According to r²SCAN, Ta8RuAlC6 (P-6m2) has a lattice constant a of 3.116 Å and a lattice constant c of 23.99 Å. According to SevenNet-0 (machine-learned potential), silver-site magnesium in YPtAg2 (I4/mmm, no. 139) (1 of 18 replaced) has a substitution energy of -0.4 eV. According to PBEsol, the (10-10) surface of Zr2Pd4ZnAl (P-3m1) (3.7 Å film) has a calculated band gap of 0.0 eV. At the LDA level, GeBiSbSe4 (Pm, no. 6) (remark: doubtful: it includes the strain energy of another functional's geometry) shows an energy of formation of -0.3 eV/atom. According to B1WC, Y2C3N6 (R-3c) has a calculated widest gap near the Fermi level of 5.192 eV and a calculated gap between filled and empty levels of 5.192 eV. At the PBEsol level, the AgCuSn(100) surface (I4/mmm, no. 139) (film 4.1 angstroms in thickness) shows a work function of 4.3 eV. At the r²SCAN level, Sb substituting for Ti in Ba2ZrTiO6 (P4mm) (1 in 4) shows a lattice constant a of 5.810 Å, a lattice constant c of 4.155 Å, a mean distance from the doped site to its 5 nearest neighbours of 1.990 Å and a change in volume per atom of 0.537 %. According to HSEsol, the RuRhAl2(110) surface (Fm-3m, no. 225) (film 4.2 angstroms in thickness) (remark: doubtful) has a density of states within about 0.2 eV of the Fermi level of 0.469 states/eV per atom. At the MGGAC level, silicon-site arsenic (site 2 of 2) in 4H-silicon carbide (1 of 16 replaced) shows a calculated widest gap near the Fermi level of 2.845 eV and a calculated gap between filled and empty levels of 0.000 eV. Measurements on undoped SiC (4H polytype, P63mc) find a band gap of 3.26 eV. According to HSE06, the (010) surface of CsBC2F8 (P21/m) (3.8 Å film) has an electron affinity of 1.2 eV. At the HSE06 level, Br substituting for Te in Mg3HgTe4 (P-43m) (1 in 16) shows a calculated widest gap near the Fermi level of 1.750 eV and a calculated gap between filled and empty levels of 0.000 eV. According to SevenNet-l3i5+D3(BJ) (machine-learned potential), La2PbI2 (P-3m1) has an elastic constant C44 of 10.91 GPa and a Poisson's ratio (Hill average) of 0.403. At the LDA level, the Y2ZrP3(100) surface (I4/mmm, no. 139) (film 7.7 angstroms in thickness) shows a work function of 3.9 eV. According to r²SCAN, the neutral strontium vacancy in SrNi3Si2 (P63/mmc, no. 194) (cell size N_atoms = 36) has a density of states within about 0.4 eV of the Fermi level of 0.471 states/eV per atom. According to PBEsol, the neutral antimony vacancy in CoNi2Sb (P4/mmm, no. 123) (32-site supercell, all Δμ = 0 relative to the elemental phases) has a defect formation energy of 3.3 eV. According to vdW-DF-C09, oxygen-site nitrogen in Sc2Ti2Sn2O (I4/mmm, no. 139) (1 of 5 replaced) has a density of states within about 0.4 eV of the Fermi level of 0.839 states/eV per atom. At the PBEsol level, the (101) surface of LaRhAsF (P4/nmm) (3.6 Å film) shows an ionization energy of 3.5 eV. According to HSE06, Zr8Si (I4/mmm, no. 139) has a density of states within about 0.4 eV of the Fermi level of 0.840 states/eV per atom. According to r²SCAN, the neutral yttrium vacancy (site 1 of 2) in YAgAl (P-6m2, no. 187) (36-site supercell, all Δμ = 0 relative to the elemental phases) (remark: doubtful: a label or description may not fit the structure that was computed) has a defect formation energy of 3.0 eV. At the HSE12s level, TiRuIrAl (F-43m, no. 216) shows a calculated smallest direct gap of 1.097 eV. According to PBEsol, niobium-site hafnium in Zr4NbAu3 (P4/mmm, no. 123) (1 of 4 replaced) has a substitution energy of 0.0 eV. According to vdW-DF2, the Sr2YSbO6(11-20) surface (R-3, no. 148) (film 5.9 angstroms in thickness) has an ionization energy of 5.3 eV. At the r2SCAN+D3(BJ) level, Bi6SeS5Te3 (Cm, no. 8) shows an energy of formation of -0.3 eV/atom. At the SCAN+rVV10 level, a 2D sheet of Sb2SSeTe (Cm, no. 8) (layer count 2) shows a calculated band gap of 0.3 eV. At the HSE06+D3(BJ) level, 2H-tungsten disulphide shows a calculated widest gap near the Fermi level of 1.534 eV and a calculated gap between filled and empty levels of 1.534 eV. Experimentally, WS2 (P63/mmc) has a band gap of 1.4 eV (2H, bulk, indirect). At the r2SCAN+rVV10 level, chromium-site manganese (site 1 of 2) in MoCrC2 (P-3m1, no. 164) (1 of 8 replaced) shows a substitution energy of 0.2 eV. At the r2SCAN+rVV10 level, the MoRh3Al2(110) surface (P4/mmm, no. 123) (film 4.0 angstroms in thickness) shows a surface energy of 2.7 J/m2. At the PBEsol level, a neutral cadmium antisite on the sodium site in Na2CdBr4 (Cmmm, no. 65) (28-site supercell, all Δμ = 0 relative to the elemental phases) shows a defect formation energy of 3.1 eV. At the HSE06 level, HfPd2Cu (I4/mmm, no. 139) shows a calculated band gap of 0.0 eV. At the LDA level, the Zr2ZnAl(100) surface (I4/mmm, no. 139) (film 4.3 angstroms in thickness) shows a density of states within about 0.2 eV of the Fermi level of 1.720 states/eV per atom. At the WC level, I substituting for Cl in a sheet of HfS2Cl2 (1 in 12) shows an electron affinity of 4.3 eV. According to r²SCAN, a neutral C vacancy (site 1 of 2) in Hf5C3Sn2 (P-1) (30-atom cell) has a mean outward shift of the defect site's first shell of neighbours of 0.065 Å and a largest shift of a host atom of 0.076 Å.